Calculated properties

Formula & Space group & Case & Theory & Remark & Result & experiment \\
\hline
InGaSe₂ & R3m & - & PET-MAD-S 1.6+D3(BJ) (machine-learned potential) & - & shear modulus (Hill average) 17.88 GPa; Young's modulus (Hill average) 44.96 GPa; elastic constant C11 81.70 GPa; elastic constant C12 23.51 GPa; elastic constant C13 12.58 GPa; elastic constant C33 38.76 GPa & - \\
Bi2SeTe2 & R3m & sheet, 2 layers & HSE06@PBE & doubtful & electron affinity 4.96 eV & - \\
AlIr & R-3m & neutral H interstitial, 32-atom cell & BLYP & - & density of states within about 0.4 eV of the Fermi level 0.501 states/eV per atom & - \\
Hf₄C₃N & Pm3̄m & - & r2SCAN meta-GGA & doubtful: it includes the strain energy of another functional's geometry & energy of mixing from HfC and HfN in the Fm-3m structure -66.70 meV/atom & - \\
Fe2CoPt2Mn2Ni & C2/m & - & DFT (PBE) & - & volume 13.2 Å³ per atom & - \\
VNbSe₂S₂ & P3m1 & - & rev-vdW-DF2 & - & density of states within about 0.4 eV of the Fermi level 0.612 states/eV per atom; spin polarisation near the Fermi level 11.09 %; largest spin moment on one atom 0.740 μB & - \\
MgCdS₂ & R3̄m & In(Cd) defect, on 1 of 7 sublattice sites & MS2 & doubtful: it includes the strain energy of another functional's geometry & substitution energy 0.67 eV & - \\
MgZn₃O₄ & P3m1 & (112̄0) slab, 8.1 Å slab & HSE03 & - & computed band gap 3.07 eV & MgZn3O4 (alloy, P63mc): band gap = 3.83 eV (film, optical absorption) \\